Simulation summary

Crystal, Space group, Case, Theory, Result, lab value
In8TeSeS6, Cm, biaxially strained by -1% in the (010) plane, DFT (PBE), a-axis length 9.952 Å; unit-cell edge length b 8.189 Å; length of lattice vector c 11.75 Å; density 5.000 g/cm^3; avg. NN distance rNN 2.572 Å; shortest Se–neighbor distance in the first coordination shell 2.659 Å, -
Sn5CdO6, P4mm, at 4 GPa, r2SCAN+D3(BJ), a-axis length 3.752 Å; length of lattice vector c 13.32 Å; density 7.101 g/cm^3; avg. NN distance rNN 2.179 Å; average Cd-site bond length (4 nearest neighbors) 2.211 Å, -
LaInO3, R-3c, +2% [0001] uniaxial strain, DFT (PBEsol), a-axis length 5.856 Å; length of lattice vector c 14.22 Å; density 7.119 g/cm^3; avg. NN distance rNN 2.186 Å; shortest O–neighbor distance in the first coordination shell 2.154 Å; maximum distance from O to its first-shell neighbors 2.314 Å, -
B1 ZrN, -, -, DFT (PBEsol), a-axis length 4.551 Å; density 7.413 g/cm^3; avg. NN distance rNN 2.276 Å; shortest N–neighbor distance in the first coordination shell 2.276 Å; maximum distance from N to its first-shell neighbors 2.276 Å, "a = 4.577 Å (fcc), density 7.349 g/cm³ (NaCl type, X-ray density)"
AuAgSn3, C2, -, r2SCAN meta-GGA, a-axis length 11.77 Å; unit-cell edge length b 6.434 Å; length of lattice vector c 6.301 Å; density 9.222 g/cm^3; avg. NN distance rNN 2.825 Å; β angle of the conventional unit cell 94.09 °, -
Ta6Ni16Ge7, Fm-3m, -, DFT (PBE), a-axis length 11.43 Å, a = 11.446 Å (Mg6Cu16Si7 type)
cubic perovskite PbTiO3, -, initialized in Pm-3m symmetry, DFT (PBE), a-axis length 3.969 Å; density 8.051 g/cm^3; avg. NN distance rNN 2.149 Å; minimum pair distance r_min around Pb sites 2.806 Å, a = 3.96 Å (cubic perovskite); PbTiO3 (P4mm): density 7.9 g/cm³ (single crystal)
WMo3S4Se4, P3m1, biaxially strained by +1% in the (0001) plane, r2SCAN+D3(BJ), a-axis length 3.267 Å; length of lattice vector c 25.25 Å; density 6.517 g/cm^3; avg. NN distance rNN 2.463 Å; shortest Mo–neighbor distance in the first coordination shell 2.415 Å; maximum distance from Mo to its first-shell neighbors 2.527 Å, -
K4NaCl5, I4/m, at a pressure of 4 GPa, DFT (PBE), a-axis length 9.348 Å; length of lattice vector c 5.951 Å; density 2.277 g/cm^3; avg. NN distance rNN 2.861 Å; shortest Na–neighbor distance in the first coordination shell 2.779 Å; maximum distance from Na to its first-shell neighbors 2.976 Å, -
cubic perovskite RbZnF3, Pm-3m, -, DFT (PBEsol), a-axis length 4.111 Å; density 4.969 g/cm^3; avg. NN distance rNN 2.226 Å; shortest F–neighbor distance in the first coordination shell 2.055 Å; maximum distance from F to its first-shell neighbors 2.055 Å, a = 4.122 Å
Si2VMo2N5, R3m, -1.5% uniaxial strain along [0001], DFT (PBEsol), a-axis length 2.763 Å; length of lattice vector c 39.26 Å; density 7.082 g/cm^3; avg. NN distance rNN 1.971 Å; shortest V–neighbor distance in the first coordination shell 2.039 Å; maximum distance from V to its first-shell neighbors 2.202 Å, -
Sc2YN3, Immm, -, DFT (PBE), a-axis length 3.280 Å; unit-cell edge length b 4.675 Å; length of lattice vector c 9.867 Å; density 4.847 g/cm^3; avg. NN distance rNN 2.276 Å, -
Li5F3Cl2, R-3m, at a pressure of 1.5 GPa, r2SCAN meta-GGA, a-axis length 3.169 Å; length of lattice vector c 37.84 Å; density 2.461 g/cm^3; avg. NN distance rNN 2.177 Å; shortest Cl–neighbor distance in the first coordination shell 2.387 Å; maximum distance from Cl to its first-shell neighbors 2.388 Å, -
NiSi, Pmmn, biaxially strained by +2.4% in the (001) plane, DFT (PBE), a-axis length 3.104 Å; unit-cell edge length b 3.357 Å; length of lattice vector c 4.657 Å; density 5.939 g/cm^3; avg. NN distance rNN 2.327 Å; shortest Ni–neighbor distance in the first coordination shell 2.327 Å, "NiSi (Pmmn): a = 3.027 Å (powder XRD, on the paper's own axes); unstrained NiSi (B31 (MnP type), Pnma): density 5.86 g/cm³"
SnSi2Ge3, P3m1, +0.5% biaxial strain in the (0001) plane, r2SCAN meta-GGA, a-axis length 4.073 Å; length of lattice vector c 9.955 Å; density 4.561 g/cm^3; avg. NN distance rNN 2.436 Å; shortest Si–neighbor distance in the first coordination shell 2.384 Å; maximum distance from Si to its first-shell neighbors 2.469 Å, -
alpha-V2O5, -, biaxially strained by +0.5% in the (100) plane, DFT (PBEsol), a-axis length 3.530 Å; unit-cell edge length b 11.59 Å; length of lattice vector c 4.356 Å; density 3.389 g/cm^3; avg. NN distance rNN 1.691 Å; shortest O–neighbor distance in the first coordination shell 1.583 Å, "V2O5 (Pmmn): a = 3.562 Å (12 K, X-ray powder diffraction, on the paper's own axes); unstrained V2O5 (Pmmn): density 3.335 g/cm³"
Cd2SSe, P4/mmm, -, DFT-LDA, a-axis length 3.867 Å; length of lattice vector c 5.479 Å; density 6.809 g/cm^3; avg. NN distance rNN 2.734 Å, -
ZrTi3N4, Cmmm, -, r2SCAN meta-GGA, a-axis length 6.133 Å; unit-cell edge length b 8.670 Å; length of lattice vector c 3.071 Å; density 5.915 g/cm^3; avg. NN distance rNN 2.143 Å; shortest Ti–neighbor distance in the first coordination shell 2.117 Å, -
NaLiSb2F12, R-3m, biaxially strained by -0.8% in the (10-10) plane, DFT (PBE), a-axis length 5.781 Å; length of lattice vector c 28.73 Å; density 3.030 g/cm^3; avg. NN distance rNN 1.948 Å; shortest Na–neighbor distance in the first coordination shell 2.280 Å; maximum distance from Na to its first-shell neighbors 2.285 Å, -
CoAl, P2_13, biaxially strained by +3.6% in the (111) plane, DFT (PBEsol), a-axis length 4.613 Å; density 5.829 g/cm^3; avg. NN distance rNN 2.395 Å; shortest Al–neighbor distance in the first coordination shell 2.346 Å; maximum distance from Al to its first-shell neighbors 2.933 Å; strain component in the direction normal to (111) -2.822 %, "unstrained CoAl (B2, Pm-3m): density 6.14 g/cm³ (from lattice parameters)"
LiAlNb2O6, Pmm2, at 8 GPa, r2SCAN meta-GGA, a-axis length 2.921 Å; unit-cell edge length b 9.380 Å; length of lattice vector c 3.946 Å; density 4.850 g/cm^3; avg. NN distance rNN 1.840 Å, -
BaYMn2O5, P4/mmm, non-spin-polarized, DFT (PBEsol), a-axis length 3.798 Å; length of lattice vector c 7.176 Å; density 6.675 g/cm^3; avg. NN distance rNN 2.043 Å, -
Ge2N2O, Cmc2_1, -, r2SCAN meta-GGA, a-axis length 9.339 Å; unit-cell edge length b 5.782 Å; length of lattice vector c 5.130 Å; density 4.538 g/cm^3; avg. NN distance rNN 1.787 Å; shortest N–neighbor distance in the first coordination shell 1.824 Å, "a = 9.312, b = 5.755, c = 5.105 Å (diffraction, on the paper's own axes)"
ZnSiO3, Ibam, biaxially strained by -1.5% in the (001) plane, DFT (PBEsol), a-axis length 9.231 Å; unit-cell edge length b 10.79 Å; length of lattice vector c 5.494 Å; density 3.435 g/cm^3; avg. NN distance rNN 1.697 Å; shortest O–neighbor distance in the first coordination shell 1.636 Å, unstrained ZnSiO3 (amorphous): density 3.86 g/cm³ (glass)